Simulation summary

| Crystal | Space group | Case | Theory | Remark | Result | experiment |
|---|---|---|---|---|---|---|
| D022 VPd₃ | - | - | GGA-PBEsol | - | length of lattice vector a 3.814 Å; lattice parameter c 7.703 Å; density 10.97 g cm⁻³; avg. NN distance r_NN 2.697 Å; shortest bond length from V to its first coordination sphere 2.697 Å; distance from vanadium to the furthest atom in its first coordination sphere 2.710 Å | a = 3.847, c = 7.753 Å (diffraction) |
| CuInSSe | Pmm2 | uniaxial strain ε = -0.75% along [100] | GGA-PBEsol | - | lowest q = 0 optical phonon frequency ν_opt (minus sign if imaginary) 53.12 1/cm | - |
| HfSnTi₂O₈ | P2 | - | GGA-PBE | - | formation energy per atom -2.73 eV/atom | - |
| CuLaScO₄ | I4mm | - | GGA-PBEsol | - | density 6.186 g cm⁻³; avg. NN distance r_NN 1.976 Å; length of lattice vector a 3.705 Å; lattice parameter c 12.18 Å; ⟨d⟩ from the Cu site to its 5 NNs 1.907 Å | - |
| chalcopyrite silver aluminium diselenide | I4̄2d | biaxial ε_∥ = +1.5%, (110) plane | PBE+D3(BJ) | - | atomic volume 24.8 Å³ per atom | unstrained AgAlSe2 (I-42d): volume 23.83 Å³/atom (diffraction) |
| PdNi₂ | P6₃/mmc | - | SevenNet-l3i5 (machine-learned potential) | - | atomic volume 12.7 Å³ per atom | - |
| ordered CdS₀.₅Se₀.₅ | P4̄m2 | (001)-plane biaxial strain: -3.6%, cell clamped out of plane | HSE06@PBE | - | theoretical energy gap 1.65 eV | - |
| CuPt-ordered In₀.₅Ga₀.₅P | - | biaxial ε_∥ = +1%, (0001) plane | HSE06@PBE | - | theoretical energy gap 1.14 eV | unstrained In0.5Ga0.5P (CuPt-ordered, R3m): band gap 1.85 eV (298 K, ordered alloy, smallest gap observed) |
| dilithium carbonate (Li₂CO₃) | C2/c | - | GGA-PBE | - | conduction-band effective mass 2.87 m_e | - |
| ordered Sn₀.₅Si₀.₅O₂ | Pmmm | under 5 GPa pressure | r²SCAN | - | length of lattice vector a 2.936 Å; lattice constant b 6.299 Å; lattice parameter c 6.413 Å; density 5.903 g cm⁻³; avg. NN distance r_NN 1.861 Å | - |
| ordered Hf₀.₂₅Ti₀.₂₅Zr₀.₅O₂ | P1̄ | biaxial ε_∥ = -3%, (001) plane | GGA-PBEsol | - | strain energy per atom 25.17 meV/atom; mean biaxial stress (tension positive) -11.24 GPa | - |
| InSbSe₂Te | R3m | - | PET-OMat-S+D3(BJ) (machine-learned potential) | - | single-crystal elastic constant C44 7.28 GPa | - |
| LaAgCrO₄ | P4/nmm | - | PBE+U | - | atomic volume 13.8 Å³ per atom | - |
| PbSbS2Br | C2/m | -1% uniaxial strain along [100] | GGA-PBEsol | - | distance from lead to the furthest atom in its first coordination sphere 2.978 Å; average Poisson strain 0.314 % | - |
| ordered Sn₀.₅Ge₀.₅O | - | sheet | WC | - | E_vac − E_VBM 5.39 eV | - |
| L12 PtAu₃ | - | - | GGA-PBE | - | avg. Fermi velocity v_F 6.371 10⁵ m/s | - |
| Ba₂RuNbO₆ | P4/mmm | biaxial ε_∥ = -1.5%, (110) plane | GGA-PBEsol | - | strain along the (110) plane normal 1.123 % | - |
| ZrSn₃Se₈ | P3̄m1 | biaxial ε_∥ = -1.5%, (0001) plane | LDA | - | theoretical energy gap 0.23 eV | - |
| TiF₂Cl₂ | Cmmm | - | CHGNet 0.3.0+D3(BJ) (machine-learned potential) | - | atomic volume 23.1 Å³ per atom | - |
| Ba₂LuNbO₆ | P4/mmm | 33% unlike-species pairs, P4/mmm ordering | LDA | - | density 7.455 g cm⁻³; avg. NN distance r_NN 2.177 Å | - |
| HfZrSi2O8 | Amm2 | at 6 GPa | PBE+D3(BJ) | - | conduction-band effective mass 0.37 m_e | - |
| ordered W₀.₅Mo₀.₅Se₂ | - | sheet, +2.4% in-plane uniaxial strain perpendicular to the shortest lattice vector | LAK | - | theoretical energy gap 1.65 eV | - |
| ZrPdSi₂ | Pmn2₁ | - | GGA-PBE | doubtful: it includes the strain energy of another functional's geometry | formation energy per atom -0.63 eV/atom | - |
| ordered Hf₀.₅Zr₀.₂₅Ti₀.₂₅N | Cm | - | PET-OMat-S (machine-learned potential) | - | shear modulus (VRH average) 136.9 GPa; isotropic Young's modulus in the Voigt–Reuss–Hill (VRH) scheme 346.1 GPa; Hill-averaged Poisson ratio 0.264; polycrystalline longitudinal elastic wave velocity v_l 6.502 km/s; S-wave velocity of the polycrystalline material 3.680 km/s; Debye temperature from elastic constants 542.4 K | - |